According to HSE12s, monoclinic Cu4AuSn (C2, monoclinic) has a volume of 14.7 Å³/atom.

According to DFT-r2SCAN, trigonal NbWMn4 (P-3m1, trigonal) ((0001) biaxial strain, ε = +3%) has a volume of 12.9 Å³/atom.

According to r2SCAN+D3(BJ)-ATM, orthorhombic Ta5Rh (Cmmm, orthorhombic) (+2% uniaxial deformation along [100]) has a volume of 17.1 Å³/atom.

At the SOGGA level, cubic VCu3 (Pm-3m, cubic) shows a volume of 12.2 Å³/atom.

At the r2SCAN+rVV10 level, tetragonal PbInN (P4/nmm, tetragonal) shows a volume of 20.1 Å³/atom.

According to DFT-r2SCAN, rhombohedral MgCd2Hg2S5 (R3m, rhombohedral) (at 8 GPa) has a volume of 22.6 Å³/atom.

According to DFT-r2SCAN, CsCl-type TiAu (at 7.5 GPa) has a volume of 16.5 Å³/atom. When TiAu (Pm-3m) at ambient pressure is measured, the volume is 17.23 Å³/atom (diffraction).

According to DFT-PBEsol, tetragonal VCoGe (P4/nmm, tetragonal) has a volume of 14.1 Å³/atom.

According to PET-OMat-S (machine-learned potential), tetragonal MnCo4Al5 (P4/mmm, tetragonal) has a volume of 11.9 Å³/atom.

According to DFT-r2SCAN, orthorhombic YGaO3 (Imma, orthorhombic) has a volume of 11.1 Å³/atom.

According to DFT-PBEsol, monoclinic Rb2PdSSe (C2/m, monoclinic) (C2/m chemical order, 100% hetero-pairs) has a volume of 27.1 Å³/atom.

At the DFT-r2SCAN level, dolomite-type MgCdC2O6 (-3% uniaxial deformation along [11-20]) shows a volume of 10.2 Å³/atom. Experiment gives unstrained MgCdC2O6 (R-3) a volume of 10.30 Å³/atom (diffraction).